crystal & space group & system & theory & remark & result & observed \\
\hline
rhombohedral TiTaCN & R3m & at 4 gigapascals & SevenNet-l3i5 (machine-learned potential) & - & atomic volume 10 Å^3/atom & - \\
PbSiGe2 & R3m & -2% biaxial strain in the (11-20) plane & DFT-PBEsol & - & DOS near EF (about ±0.2 eV) 0.132 states/eV per atom & - \\
orthorhombic WVN2 & Pmm2 & - & DFT-r2SCAN & - & DOS near EF (about ±0.2 eV) 0.476 states/eV per atom; mean magnitude of the group velocity on the Fermi surface 4.031 10⁵ m/s & - \\
trigonal MgCd2Zn5S8 & P3m1 & - & SevenNet-0 (machine-learned potential) & - & lowest zone-center optical phonon frequency (negative if imaginary) 25.01 cm-1 & - \\
rhombohedral GeGa2Te4 & R-3m & at 3 gigapascals & rev-vdW-DF2 & - & atomic volume 25 Å^3/atom & - \\
trigonal FeCoNi & P3m1 & -1.5% strain applied along the [0001] axis & DFT-PBE & - & net spin moment 1.6 μB/atom & unstrained Fe0.333Co0.333Ni0.333 (alloy, Fm-3m): saturation moment per atom 1.702 μB (5 K, SQUID magnetometry) \\
orthorhombic Sc5InN6 & Cmmm & (100) biaxial strain, ε = -0.75% & optB88-vdW & doubtful & reciprocal of the direction-averaged inverse hole effective mass 0.348 m_0 & - \\
IrNi3Si4 & Pm & - & PET-OMat-S (machine-learned potential) & without LO-TO splitting & highest phonon wavenumber at q = 0 (without LO–TO splitting) 422 cm-1 & - \\
rhombohedral Ba2SrTeO6 & R-3 & - & WC & - & calculated bandgap energy 3.4 eV & - \\
rhombohedral LiBiPb2O6 & R3 & - & MACE-MPA-0 (machine-learned potential) & - & B0 75 GPa & - \\
tetragonal K3VO4 & I-42m & - & DFT-PBE & - & calculated bandgap energy 3.8 eV & - \\
SnWO5 & I4mm & - & r2SCAN+D3(BJ) & - & atomic volume 18 Å^3/atom & - \\
rhombohedral GeSi11 & R3 & - & DFT-PBEsol & doubtful: the gap is so narrow that the bands may be inverted & reciprocal of the direction-averaged inverse hole effective mass 0.251 m_0 & - \\
CuCdAlO3 & P3m1 & - & DFT-r2SCAN & - & density 6.570 g cm⁻³; mean nearest-neighbour distance 2.052 Å; a-axis length 2.952 Å; lattice constant c 8.405 Å; mean Al-site bond distance (CN = 6) 1.957 Å & - \\
rhombohedral CdZnNBr & R3m & - & PBE+D3(BJ) & - & ΔHf -0.1 eV per atom & - \\
orthorhombic MoAl & Cmmm & +4.5% strain applied along the [100] axis & PET-OMat-S (machine-learned potential) & - & lowest zone-center optical phonon frequency (negative if imaginary) 110.9 cm-1 & - \\